Within r2SCAN, CoNi8 [Cmcm] is found to have a shear modulus of 90 GPa and a Young's modulus of 237 GPa.
AlB2-type ZrB2 [P6/mmm] was studied in r2SCAN, where its shear modulus equals 238 GPa and its Young's modulus equals 538 GPa. In the lab, it shows a shear modulus of 231.7 GPa (single crystal, 300 K, rectangular parallelepiped resonance) and a Young's modulus of 500 GPa (ceramic, 298 K).
Within r²SCAN+rVV10, ZnSn3Sb2 [Pmma] is found to have a shear modulus of 25 GPa and a Young's modulus of 64 GPa.
MgCu3ZnSi [R3m] was studied in r2SCAN, where its shear modulus equals 64 GPa and its Young's modulus equals 163 GPa.
Within r2SCAN, AlPO4 [Cc] is found to have a shear modulus of 17 GPa and a Young's modulus of 43 GPa. Measurements on AlPO4 (berlinite, P3121) find a shear modulus of 33 GPa (298 K, isotropic average, constant electric field).
Within r2SCAN, Ca2CuGe2As [P3m1] is found to have a shear modulus of 35 GPa and a Young's modulus of 89 GPa.
Within r²SCAN+U+rVV10, CuMn2WO6 [P1] is found to have a shear modulus of 45.7 GPa and a Young's modulus of 122 GPa.
Within r²SCAN+rVV10, Re2BrCl7 [P2/c] is found to have a shear modulus of 12 GPa and a Young's modulus of 30 GPa.
Ca6BiO8 [Fm-3m] was studied in r2SCAN, where its shear modulus equals 64 GPa and its Young's modulus equals 158 GPa.
Within r²SCAN+U, SrAcFeReO6 [P4/mmm] is found to have a shear modulus of 87 GPa and a Young's modulus of 225 GPa.
Within PBEsol, Lu2MoFe3 [R-3m] is found to have a shear modulus of 50 GPa and a Young's modulus of 135 GPa.
Within r2SCAN, PbMg2O4 [Pmma] is found to have a shear modulus of 53 GPa and a Young's modulus of 142 GPa.
CdGa2SnSb4 [I-4] was studied in r²SCAN+rVV10, where its shear modulus equals 26 GPa and its Young's modulus equals 67 GPa.
YZr3O3N3 [I213] was studied in r2SCAN, where its shear modulus equals 86 GPa and its Young's modulus equals 225 GPa.
Within r2SCAN, La5Al12 [I-4m2] is found to have a shear modulus of 45 GPa and a Young's modulus of 110 GPa.
ZrTi3Mo2Fe12 [P-62m] was studied in r2SCAN, where its shear modulus equals 91 GPa and its Young's modulus equals 228 GPa.
Within r2SCAN, Fe4Al3 [I4/mmm] is found to have a shear modulus of 74 GPa and a Young's modulus of 190 GPa.
Fe4Rh3Pd [Im-3m] was studied in r2SCAN, where its shear modulus equals 52 GPa.
V3O5F [Pmn21] was studied in r²SCAN+U, where its shear modulus equals 93 GPa and its Young's modulus equals 239 GPa.
Within r2SCAN, WSi2B2 [Aea2] is found to have a shear modulus of 157 GPa and a Young's modulus of 384 GPa.
TbMnO3 [Pnma] was studied in r2SCAN, where its shear modulus equals 81 GPa and its Young's modulus equals 209 GPa.
Ti5Si3 [I4/mcm] was studied in r2SCAN, where its shear modulus equals 92.2 GPa and its Young's modulus equals 227 GPa. When Ti5Si3 (P63/mcm) is measured, the shear modulus is 96 GPa (single crystal, Hill average of elastic constants measured by resonance) and the Young's modulus is 235 GPa (polycrystal, nanoindentation at 50 mN).
layered LiCrO2 was studied in r²SCAN+U+rVV10, where its shear modulus equals 91 GPa and its Young's modulus equals 225 GPa.
Within r2SCAN, Fe6Ge2B [P-62m] is found to have a shear modulus of 86 GPa and a Young's modulus of 222 GPa.